DFT results

1. hexagonal-diamond germanium: r2SCAN meta-GGA crystal density 5.28 g/cc, energy relative to the most stable decomposition products 16 meV/atom, crystal binding energy relative to isolated atoms 3.86 eV per atom; vs experiment: Ge (Fd-3m): density = 5.3 g/cm³, cohesive energy = 4.07 eV per atom (sublimation energy)
2. beta-BaZn2P2: TASK computed difference between the minimum direct gap and the fundamental gap with the TASK functional 0.55 eV
3. BaY2ThO6 (P-3m1, no. 164): r2SCAN meta-GGA E_f -3.68 eV per atom
4. Ta6MnNi2 (I4/mcm), no spin: r2SCAN meta-GGA E_f -0.13 eV per atom
5. BeGaBS4 (I-4, no. 82): HSEsol net magnetic moment μ 0.00 μB per atom
6. AgYCdTe3 (R3m, no. 160): r2SCAN+rVV10 crystal density 5.91 g/cc, energy relative to the most stable decomposition products 30 meV/atom, crystal binding energy relative to isolated atoms 3.59 eV per atom
7. YCo2B6 (Cmmm, no. 65): r2SCAN meta-GGA V/N 8.9 Å³ per atom
8. Mo2CrB2 (P4/mbm, no. 127): DFT (PBEsol) computed E_gap 0.00 eV
9. Cs2CuTaS4 (Fddd, no. 70): r2SCAN+rVV10 net magnetic moment μ 0.00 μB per atom
10. YAl (Cmcm): DFT (PBE) net magnetic moment μ 0.10 μB per atom
11. palladium(IV) fluoride (PdF4) (I41md, no. 109): r2SCAN meta-GGA net magnetic moment μ 0.00 μB per atom
12. alpha-cesium tin tribromide: HSE06 hybrid DFT computed E_gap 0.87 eV
13. NpF4 (Pm-3m): r2SCAN meta-GGA crystal density 6.16 g/cc, energy relative to the most stable decomposition products 40 meV/atom, crystal binding energy relative to isolated atoms 5.54 eV per atom; vs experiment: NpF4 (monoclinic, ZrF4 type, C2/c): density = 6.8 g/cm³
14. KAlTe2 (C2/c): r2SCAN meta-GGA V/N 37.2 Å³ per atom
15. TlLuS2 (R-3m, no. 166): r2SCAN+rVV10 bulk modulus 55 GPa
16. K35F39 (P2/m, no. 10): r2SCAN meta-GGA crystal density 2.37 g/cc, energy relative to the most stable decomposition products 23 meV/atom, crystal binding energy relative to isolated atoms 3.63 eV per atom
17. SrCaPb (P4/nmm): HSE06 hybrid DFT computed smallest direct gap 1.06 eV
18. L12 FePt3 (Pm-3m): r2SCAN meta-GGA highest magnetic moment on any atom 3.60 μ_B, absolute value of the spin polarization at E_F 0.0 %; vs experiment: ordered moment = 3.3 μB (for Fe)
19. Cs3Fe2W9O30 (P1, no. 1), ion: Cs, by: vacancy, directions: 1: a learned potential (on structures that it relaxed and DFT didn't) Cs vacancy migration barrier along the lowest-energy path (machine-learning potential) 0.95 eV
20. Li2CaGe (Fm-3m, no. 225): HSE06 hybrid DFT computed smallest direct gap 0.41 eV
21. Sc2FeRu5B2 (P4/mbm, no. 127): r2SCAN meta-GGA highest magnetic moment on any atom 2.94 μ_B, saturation magnetic polarisation J_s 0.00 T, absolute value of the spin polarization at E_F 0.0 %, ferromagnetic stabilization energy relative to the lowest competing magnetic order -36 meV per magnetic atom
22. Li3Sr2NbN4 (C2/c, no. 15): r2SCAN meta-GGA E_f -1.02 eV per atom
23. Ni7Cu (P4/mmm, no. 123): r2SCAN meta-GGA E_f 0.03 eV per atom
24. Tl4PbTe3 (R-3m, no. 166): HSE06 hybrid DFT computed smallest direct gap 0.87 eV; vs experiment: Tl4PbTe3 (tetragonal, I4/mcm): band gap = 0.19 eV (single crystal, ellipsometry / UV-vis diffuse reflectance)